DFT results

When a (110) slab of B1 strontia (9.1 Å thick) is calculated with HSE06 hybrid DFT, the calculated minimum direct energy gap is 2.624 eV. In the lab, bulk SrO (NaCl structure, Fm-3m) shows a smallest direct gap of 5.79 eV (2 K, at X). When scandium orthoaluminate in R3c is calculated with AM05 (remark: doubtful), the effective mass of electrons is 2.68 m_e. We ran rSCAN on a (110) slab of 3C-carborundum in F-43m (15.4-Å-thick slab passivated with hydrogen) and found that its VBM depth below vacuum is 5.3 eV. We ran DFT (PBEsol) on a (111) slab of NaTl-type LiCd in Fd-3m (15.3 Å thick) and found that its surface energy γ is 1.2 J/m^2. We ran DFT (PBE) on a neutral Ge monovacancy (V<sub>Ge</sub>) (site 1 of 4) in Si<sub>3</sub>CGe<sub>2</sub> in P3m1 (periodic cell with 36 atoms) (remark: doubtful) and found that its total spin magnetic moment of the cell is 0.143 μB and its maximum site-projected spin moment is 0.007 μB. When a (010) slab of In<sub>3</sub>AsSb<sub>2</sub> in Imm2 (13.5 Å thick) is calculated with revTPSS (remark: doubtful: it includes the strain energy of another functional's geometry), the surface energy γ is 0.4 J/m^2. We ran DFT (PBE) on substitutional P on the C site (P<sub>C</sub>) (site 2 of 2) in Zr<sub>5</sub>Al<sub>2</sub>C<sub>3</sub> in C2/m (1/9 substitution) and found that its D(E) averaged from about 0.4 eV below to about 0.4 eV above E<sub>F</sub> is 0.372 states/eV per atom. We ran DFT (PBE) on a (010) slab of Si<sub>2</sub>CGe in Cm (6.9 Å thick) and found that its VBM depth below vacuum is 5.0 eV. When a (11-20) slab of AgAl in P-6m2 (8.9 Å thick) is calculated with EAM (force field), the surface energy γ is 1.1 J/m^2. When a (010) slab of ordered NiGe<sub>0.5</sub>Si<sub>0.5</sub> in Pmc2<sub>1</sub> (17.2 Å thick) is calculated with r2SCAN meta-GGA, the surface energy γ is 2.2 J/m^2. We ran DFT (PBE) on stishovite (silicon dioxide) (remark: doubtful: it includes the strain energy of another functional's geometry) and found that its formation energy is -2.6 eV per atom. In the lab, it shows a formation enthalpy of -874.4 kJ/mol (stishovite, 298 K). When a (001) slab of MoAlB MAB phase (7.7 Å thick) is calculated with r2SCAN meta-GGA, the work function Φ is 4.4 eV. We ran HSE06 hybrid DFT on zinc-blende gallium(III) arsenide in F-43m and found that its calculated max. energy gap near E<sub>F</sub> is 1.361 eV and its calculated E<sub>LUMO</sub> − E<sub>HOMO</sub> is 1.361 eV. Experimentally, it has a band gap of 1.43 eV (zincblende). We ran DFT (PBE) on trinickel nitride in P6<sub>3</sub>22 and found that its D(E) averaged from about 0.2 eV below to about 0.2 eV above E<sub>F</sub> is 0.595 states/eV per atom. When a (0001) slab of hcp gold in P6<sub>3</sub>/mmc (21.9 Å thick) is calculated with DFT (PBE), the D(E) averaged from about 0.2 eV below to about 0.2 eV above E<sub>F</sub> is 0.310 states/eV per atom. When a (110) slab of VNiP in F-43m (5.7 Å thick) is calculated with DFT (PBEsol), the work function Φ is 4.6 eV. When Te substituting for S (site 4 of 4) in a sheet of Mo3S4Se2 (1 in 12) is calculated with DFT (PBE) (remark: doubtful), the VBM depth below vacuum is 5.6 eV. We ran DFT-LDA on a (110) slab of diamond cubic elemental silicon in Fd-3m (5.8-Å-thick slab passivated with hydrogen) and found that its E<sub>surf</sub> with the bulk solid and H<sub>2</sub> molecules as reference states is -0.017 J/m^2. We ran DFT (PBEsol) on the (110) surface of Heusler Co2FeGe in Fm-3m (8.0 Å film) and found that its mean nearest-neighbor separation is 2.390 Å, its geometric slab thickness excluding atomic radii is 6.281 Å and its separation of the closest pair of atoms is 2.338 Å. We ran DFT (PBE) on the (001) surface of B20 NiSi in P213 (8.9 Å film) and found that its work function Φ is 4.7 eV. Experiment gives NiSi (Pnma) a work function of 4.84 eV. When nickel monoxide in Fm-3m is calculated with DFT (PBEsol) (remark: not the ground state), the mean atomic volume is 9 Å3/atom. Measurements on it find a volume of 9.08 Å³/atom (diffraction). We ran DFT (PBEsol) on a (001) slab of ordered Si<sub>0.5</sub>Ge<sub>0.5</sub> in C2/c (8.3-Å-thick slab passivated with hydrogen) and found that its E<sub>vac</sub> − E<sub>CBM</sub> is 3.6 eV. When Ta substituting for W in WGe2 in I4/mmm (11.1% Ta) is calculated with DFT (PBE), the cell length a is 3.348 Å, the c lattice constant is 8.312 Å, the average of the 10 shortest interatomic distances from the doping site is 2.754 Å and the change in average atomic volume is 0.705 %. When substitutional As on the S site (As<sub>S</sub>) (site 3 of 3) in ordered CdS<sub>0.75</sub>Se<sub>0.25</sub> in P3m1 (1/12 substitution) is calculated with AM05 (remark: doubtful: the moment doesn't fit the electron count, so bands are partly filled on this k-mesh), the total spin magnetic moment of the cell is 0.555 μB and the maximum site-projected spin moment is 0.223 μB. We ran DFT (PBE) on a (010) slab of Zn<sub>2</sub>SO in Cm (10.4 Å thick) (remark: doubtful: it includes the strain energy of another functional's geometry) and found that its surface energy γ is 0.4 J/m^2. We ran DFT (PBEsol) on Cu in Fm-3m and found that its mean atomic volume is 11 Å3/atom. In the lab, Cu (Fm-3m) shows a volume of 11.50 Å³/atom (diffraction). We ran DFT (PBE) on the (010) surface of ScNbSi2 in Pmn21 (6.9 Å film) and found that its calculated band gap is 0.0 eV. We ran r2SCAN meta-GGA on substitutional Na on the Ag site (Na<sub>Ag</sub>) in gamma-silver(I) iodide (1/16 substitution) and found that its calculated max. energy gap near E<sub>F</sub> is 1.927 eV and its calculated E<sub>LUMO</sub> − E<sub>HOMO</sub> is 1.927 eV. In the lab, undoped AgI (zincblende, F-43m) shows a band gap of 2.8 eV. We ran HSE06@PBE on a (11-20) slab of BeZnO<sub>2</sub> in P3m1 (7.4 Å thick) and found that its VBM depth below vacuum is 7.5 eV. When substitutional Fe on the Cr site (Fe<sub>Cr</sub>) (7-fold site) in Cr<sub>5</sub>Te<sub>8</sub> in C2/m (1/10 substitution) is calculated with PET-OMat-S (machine-learned potential), the ΔE<sub>sub</sub> is 0.6 eV. We ran DFT (PBE) on neutral interstitial Cu (Cu<sub>i</sub>) in copper diphosphide in P2<sub>1</sub>/c (periodic cell with 24 atoms) and found that its calculated max. energy gap near E<sub>F</sub> is 0.450 eV and its calculated E<sub>LUMO</sub> − E<sub>HOMO</sub> is 0.000 eV. Experimentally, undoped CuP2 (P21/c) has a band gap of 1.51 eV (optical absorption edge at room temperature). We ran DFT (PBE) on a neutral Al antisite on the P site (Al<sub>P</sub>) in Ga<sub>2</sub>AlPAs<sub>2</sub> in I-4m2 (biaxially strained by +2% in the (001) plane (ordered-cell indices), supercell of 30 atoms, chemical potentials of the pure elements) and found that its formation energy E<sub>f</sub> is 2.4 eV.